Computed values

| compound | symmetry | system | experimental value | theory | remark | result |
|---|---|---|---|---|---|---|
| Ca2RuTaO6 | P4/mmm | at 12 GPa | - | DFT (PBEsol) | - | a-axis length 3.873 Å; cell length c 7.712 Å; density ρ 6.576 g/cc; mean NN distance 2.050 Å; average nearest-neighbor distance at the 6-coordinate Ru site 1.938 Å |
| HfSn2Se6 | - | sheet | - | DFT (PBEsol) | - | electron affinity 5.56 eV |
| Ge2STe | P4/mmm, no. 123 | - | - | DFT (PBE) | - | volume 23.8 A^3/atom |
| CrNiO4Pd2 | P2/m, no. 10 | - | - | DFT (PBEsol) | doubtful | spin polarisation of the electronic states near the Fermi level 59.10 %; maximum local spin moment 2.491 Bohr magnetons |
| LuO4Ta | Pnc2, no. 30 | - | - | DFT (PBEsol) | - | Debye characteristic temperature from elastic data 284.0 K |
| rock salt SY | Fm-3m, no. 225 | - | - | DFT (PBE) | without LO-TO splitting | highest Γ-point phonon frequency 282 cm⁻¹ |
| wurtzite ZnS | P63mc | - | volume 19.81 Å³/atom (diffraction) | PW91 | - | volume 20.0 A^3/atom |
| C8Si7Sn | P3m1, no. 156 | -1.2% biaxial strain in the (0001) plane | - | PET-MAD-S 1.6 (machine-learned potential) | - | volume 10.8 A^3/atom |
| Cd3NZn | Pm-3m, no. 221 | - | - | BLYP | without LO-TO splitting | highest Γ-point phonon frequency 355 cm⁻¹ |
| Si3Sn | Cm, no. 8 | - | - | DFT (PBEsol) | - | volume 19.5 A^3/atom |
| chalcopyrite MgN2Si | - | -3.6% biaxial strain in the (001) plane | - | r2SCAN meta-GGA | - | minimum optical phonon frequency ω_min at the Γ point (imaginary modes negative) 316.3 cm⁻¹ |
| NbSe2Te2W | P3m1, no. 156 | - | - | DFT (PBE) | doubtful: it includes the strain energy of another functional's geometry | ΔHf -0.42 eV per atom |
| Br2Cl4Cs2Ti | Imm2, no. 44 | - | - | HSEsol | - | calculated VBM–CBM gap 2.75 eV |
| Au3Hf2In3 | Amm2, no. 38 | - | - | r2SCAN meta-GGA | - | electronic density of states near the Fermi level (within about 0.2 eV) 0.447 states/eV per atom |
| PtCuAl4 | P4/mmm | - | - | rev-vdW-DF2 | - | ΔHf -0.34 eV per atom |
| LiNbO3 | C2/m, no. 12 | - | - | DFT-LDA | - | relative energy E_rel (reference: R-3c structure) 40.95 meV atom⁻¹ |
| wurtzite InN | P63mc | -1.2% biaxial strain in the (0001) plane | - | PET-OMat-S (machine-learned potential) | - | E_strain 3.434 meV atom⁻¹; average in-plane stress (tensile positive) -2.936 GPa |
| NbO8W3 | Cm, no. 8 | - | - | MACE-MPA-0 (machine-learned potential) | - | minimum optical phonon frequency ω_min at the Γ point (imaginary modes negative) 75.16 cm⁻¹ |
| AlO3Sc | R32, no. 155 | -2% uniaxial strain along [0001] | - | vdW-DF | doubtful | electron band mass 1.99 m0 |
| AlGaIn2O6 | R3, no. 146 | +1% uniaxial strain along [0001] | - | HSE06@PBE | - | calculated min. direct gap 3.813 eV |
| As2Ba2LiNa | P-62m, no. 189 | +3% biaxial strain in the (10-10) plane, other dimensions held | - | DFT (PBE) | - | orientationally averaged effective hole mass (harmonic average) 0.263 m0; E_strain 11.48 meV atom⁻¹; average in-plane stress (tensile positive) 1.973 GPa |
| LaO3Y | P3m1, no. 156 | +3% biaxial strain in the (10-10) plane | - | r2SCAN meta-GGA | - | electron band mass 1.03 m0 |
| orthorhombic ZnSiN2 | Pna21 | - | - | DFT (PBE) | - | orientationally averaged effective hole mass (harmonic average) 1.186 m0 |
| PbTe | P63/mmc | - | PbTe (Fm-3m): volume 33.61 Å³/atom (298 K, diffraction) | DFT-LDA | - | volume 40.4 A^3/atom |